Crystal & Space group & Case & Functional & Remark & Result & experiment \\
\hline
Al2BP3 & No. 119 & uniaxial strain ε = +1% along [100] & DFT-HSE06 & - & computed smallest direct gap 1.716 eV & - \\
half-Heusler ScPtSb & No. 216 & - & DFT (LDA) & - & computed band gap 0.69 eV & - \\
RhCuAl2 intermetallic & No. 123 & - & DFT-r2SCAN & - & volume 13.1 Å³/atom & - \\
Ge2SiC & No. 115 & (001) in-plane biaxial strain of -3% & DFT-PBEsol & - & bulk modulus 130 GPa & - \\
ZrNi2Sn intermetallic & No. 225 & - & DFT-PBEsol & - & density 8.995 g/cm³; mean distance to the nearest neighbour 2.697 Å; lattice constant a 6.229 Å; mean distance from the Sn site to its 8 nearest neighbours 2.697 Å & density = 8.82 g/cm³ (MnCu2Al type (Heusler), X-ray density, X-ray powder diffraction), a = 6.276 Å (diffraction) \\
zinc-blende beryllium selenide & - & uniaxial strain ε = +1.2% along [110] & GW (G₀W₀@PBE) & - & computed smallest direct gap 5.727 eV & unstrained BeSe (zincblende, F-43m): smallest direct gap = 5.5 eV (direct gap at zone centre) \\
4H hexagonal elemental silver & - & - & DFT-r2SCAN & - & volume 17.3 Å³/atom & volume = 18.04 Å³/atom (diffraction) \\
Ti3Ta3Al2 intermetallic & No. 155 & - & DFT-PBEsol & without LO-TO splitting & top optical phonon 307 cm-1 & - \\
MgGeO2 & No. 166 & - & PET-OMAD-S (machine-learned potential) & - & lowest optical phonon at the zone centre (negative if imaginary) -88.12 cm⁻¹ & - \\
6H-SiC & P63mc & started as P63mc & HSEsol & - & computed band gap 2.90 eV & band gap = 3.0 eV (6H, 298 K) \\
zinc-blende indium(III) phosphide & - & uniaxial strain ε = -3% along [001] & Vashishta (force field) & - & volume 25.1 Å³/atom & unstrained InP (F-43m): volume = 25.41 Å³/atom (diffraction) \\
Ca2ZnN2 & I4/mmm & at 16 GPa & DFT-PBEsol & without LO-TO splitting & top optical phonon 751 cm-1 & - \\
ordered Na0.25Li1.75Se & No. 215 & - & PET-OMat-S (machine-learned potential) & - & energy of formation -1.22 eV/atom & - \\
lithium magnesium zinc arsenide Li2MgZnAs2 & No. 115 & - & DFT-PBEsol & - & computed band gap 1.01 eV & - \\
ordered Hg0.5Cd0.5S & No. 160 & - & PET-OMAD-S (machine-learned potential) & - & volume 25.0 Å³/atom & - \\
rock-salt HfN & Fm-3m & +2% biaxial strain in the (001) plane & DFT-PBEsol & - & density 13.57 g/cm³; mean distance to the nearest neighbour 2.235 Å; shortest distance from N to its first shell of neighbours 2.235 Å; longest distance from N to its first shell of neighbours 2.296 Å; strain normal to the (001) plane -0.725 % & unstrained HfN (Fm-3m): density = 13.8 g/cm³ \\
PtNiAl3 & P3m1 & - & PET-OMat-S (machine-learned potential) & - & energy of formation -0.79 eV/atom & - \\
strontium molybdenum selenide SrMoSe4 & No. 88 & - & DFT-PBEsol & doubtful: the gap is so narrow that the bands may be inverted & mean electron mass 0.75 m_e & - \\
lutetium oxide fluoride & No. 166 & - & DFT-PBEsol & without LO-TO splitting & top optical phonon 488 cm-1 & - \\
rock-salt cadmium(II) sulfide & - & - & PBEsol on HSE06 bands with spin–orbit coupling & - & electron mobility at 300 K (mean over directions) 200.3 cm²/(V s) & CdS (P63mc): electron mobility = 0.035 m²/(V s) \\
rock-salt magnesia & - & under +6.75% shear between [001] and [110] & DFT-HSE06 & - & computed smallest direct gap 6.132 eV & unstrained MgO (rock salt, Fm-3m): band gap = 7.83 eV \\
body-centered cubic metallic lithium & - & (001) in-plane biaxial strain of -1.5% & DFT-r2SCAN & - & resistivity from phonons at 300 K (in the basal plane) 10.16 μΩ cm; resistivity from phonons at 300 K (along c) 9.586 μΩ cm; electron-phonon coupling constant λ 0.439; electrons' mean free path at 300 K 12.74 nm & unstrained Li (Im-3m): resistivity = 8.55 μΩ cm (273 K, conductivity); unstrained Li (bcc, Im-3m): resistivity = 9.26 μΩ cm; unstrained Li (phase not stated): electron–phonon coupling constant = 0.45 (point-contact (transport-like) lambda, free-electron model, point-contact spectroscopy) \\
cubic dimagnesium silicide & - & uniaxial strain ε = +1.5% along [001] & DFT-PBEsol & - & volume 21.3 Å³/atom & unstrained Mg2Si (Fm-3m): volume = 21.34 Å³/atom (diffraction) \\
calcium cadmium arsenide CaCd2As2 & No. 164 & constrained to the CaZn2As2 lattice & DFT-PBE & - & hole mass (harmonic mean over directions) 0.130 m_e & - \\
Ti3AlB & Pm-3m & - & DFT-r2SCAN & - & phonon-limited resistivity at 300 K 42.7 μΩ cm & - \\
c-boron nitride & - & under 12 GPa & GW (G₀W₀@PBEsol) & - & computed smallest direct gap 11.24 eV & BN (hexagonal (layered), P63/mmc): smallest direct gap = 6.42 eV (film, 300 K, photocurrent excitation spectroscopy) \\
RuNiSi2 & P4/mmm & - & DFT-PBEsol & - & elastic constant C13 181.6 GPa; elastic constant C33 357.5 GPa; elastic constant C44 86.87 GPa; Poisson's ratio (Hill average) 0.347; longitudinal speed of sound in a polycrystal 6.703 km/s; transverse speed of sound in a polycrystal 3.241 km/s & - \\
TaWGe4 & P4/mmm & - & DFT-PBEsol & - & resistivity from phonons at 300 K (in the basal plane) 14.47 μΩ cm; resistivity from phonons at 300 K (along c) 36.25 μΩ cm; electron-phonon coupling constant λ 0.231; electrons' mean free path at 300 K 11.33 nm & - \\
ordered Cs0.25Rb0.75H & No. 221 & - & DFT-PBEsol & - & volume 27.4 Å³/atom & - \\
lutetium indium carbide Lu3InC & No. 221 & - & DFT (LDA) & - & volume 20.2 Å³/atom & - \\
GaBP2 & No. 160 & uniaxial strain ε = +3% along [11-20] & PBEsol on HSE06 bands with spin–orbit coupling & - & electron mobility at 300 K (mean over directions) 388.4 cm²/(V s); electron mobility at 300 K (along the stress) 594.4 cm²/(V s); electron mobility at 300 K (across the stress, on average) 285.3 cm²/(V s); hole mobility at 300 K (mean over directions) 635.3 cm²/(V s); hole mobility at 300 K (along the stress) 446.8 cm²/(V s); hole mobility at 300 K (across the stress, on average) 729.6 cm²/(V s) & - \\
titanium tungsten carbide TiWC & No. 156 & - & DFT-PBEsol & - & bulk modulus 257 GPa & - \\